## K2SBr6 in Fm-3m, keeping the K2SCl6 lattice
r²SCAN results
computed minimum direct band gap: 1.691 eV

## Mg3Sr2O5 in Immm, uniaxial strain ε = +0.8% along [001]
HSE06 results
computed minimum direct band gap: 3.334 eV
strain-induced change in total energy: 0.490 meV/atom
applied uniaxial stress (σ > 0 for tension): 1.508 GPa

## KRb2CsH4 in P4/mmm, -4.5% biaxial strain in (001), no Poisson relaxation
DD-RSH-CAM results
computed minimum direct band gap: 4.781 eV

## SnZn3CdO6 in R3m
PBEsol0+SOC results
computed minimum direct band gap: 2.109 eV

## AlInSc4N6 in C2/m
DSH results
computed minimum direct band gap: 3.161 eV

## SnTiZrSe6 in P3m1
HSE06+D3 results
computed minimum direct band gap: 0.930 eV

## BiTa2K3O9 in P-3m1, +2.25% biaxial strain in (0001), no Poisson relaxation
MN12-L results
computed minimum direct band gap: 2.097 eV

## InAlSi2S6 in Cm, uniaxial strain ε = -1.2% along [100]
HSE06+D3(BJ) results
computed minimum direct band gap: 2.467 eV
strain-induced change in total energy: 0.483 meV/atom
applied uniaxial stress (σ > 0 for tension): -0.668 GPa

## Zr3HfF8 in R3m
rVV10 results
computed minimum direct band gap: 1.658 eV

## Mg2TiO4 (magnesium orthotitanate) in P-3m1, +4.5% shear, axes [1-100] and [0001]
MGGAC results
computed minimum direct band gap: 5.152 eV

## Cu3CsS2 in P-3m1
HSE06 results
computed minimum direct band gap: 2.916 eV

## TiSi3C4 in P3m1, uniaxial strain ε = +2.4% along [0001]
DD-RSH-CAM results
computed minimum direct band gap: 2.127 eV

## α-lead monoxide, ε = +3% along [001], all other strain components zero
DD-PBE0 results
computed minimum direct band gap: 3.161 eV
expt.: unstrained PbO (P4/nmm): smallest direct gap = 2.84 eV (300 K, optical absorption)

## SnHgPb3S5 in R3m
r2SCAN-L results
computed minimum direct band gap: 0.573 eV

## Sb4O2S2TeSe in Cm, uniaxial strain ε = -1% along [010]
DD-RSH-CAM results
computed minimum direct band gap: 1.223 eV

## In2Sc3N5 in I4/mmm
B3PW91 results
computed minimum direct band gap: 2.051 eV

## In2GaAl3Sb6 in C222
BEEF-vdW results
computed minimum direct band gap: 0.523 eV

## CuYOSe in P4/nmm, at 2.5 gigapascals
LDA results
computed minimum direct band gap: 1.256 eV
expt.: CuYOSe (tetragonal, P4/nmm) at ambient pressure: optical gap = 2.58 eV (powder, direct, diffuse reflection)

## TeI3 in Cm, keeping the TeBr3 lattice
HSE06+D3 results
computed minimum direct band gap: 1.663 eV

## Zn2SnO4 (zinc orthostannate) in Cmmm
PBEsol+D3(BJ) results
computed minimum direct band gap: 0.833 eV

## Ag3PS4 in P-43m, +0.5% biaxial strain in the (111) plane
HSE06 results
computed minimum direct band gap: 1.966 eV
strain-induced change in total energy: 0.229 meV/atom
avg. in-plane stress (+ = tension): 0.329 GPa
expt.: unstrained Ag3PS4 (Pmn21): band gap = 2.43 eV (powder, diffuse reflectance)

## AlB4N5 in I-4m2, uniaxial strain ε = +1% along [110]
GW (G0W0 from r2SCAN) results
computed minimum direct band gap: 5.280 eV

## orthorhombic InS in Pnnm
DD-r2SCANH results
computed minimum direct band gap: 2.433 eV
expt.: smallest direct gap = 2.58 eV (orthorhombic, single crystal, 10 K, optical absorption)

## PtSnS2Te2 in P2/m, ε = -3.6% along [100], all other strain components zero
MS-B86bl results
remark: doubtful: the gap is so narrow that the bands may be crossed or inverted
computed minimum direct band gap: 0.194 eV

## BSe (boron monoselenide) in R-3m
HSE06+D3(BJ) results
computed minimum direct band gap: 4.001 eV

## ZnTe (zinc telluride) in R3m
HSE06 results
computed minimum direct band gap: 2.270 eV
expt.: ZnTe (F-43m): band gap = 2.39 eV (2 K)

## AgCuLa2Zn2P4 in Cm
r²SCAN results
computed minimum direct band gap: 0.431 eV

## Tl2PdF6 in Fm-3m, uniaxial strain ε = -1.5% along [110]
r²SCAN results
computed minimum direct band gap: 1.933 eV

## KRbF2 in Fm-3m
revPBE0 results
computed minimum direct band gap: 8.887 eV

## Al3InP4 in R3m
HSE06 results
computed minimum direct band gap: 2.827 eV

## SnSi7 in Amm2
B3PW91 results
computed minimum direct band gap: 1.423 eV

## ZnPbF6 in R-3, +1% uniaxial strain along [1-100]
PBE0+SOC results
computed minimum direct band gap: 4.950 eV
strain-induced change in total energy: 0.122 meV/atom
applied uniaxial stress (σ > 0 for tension): 0.260 GPa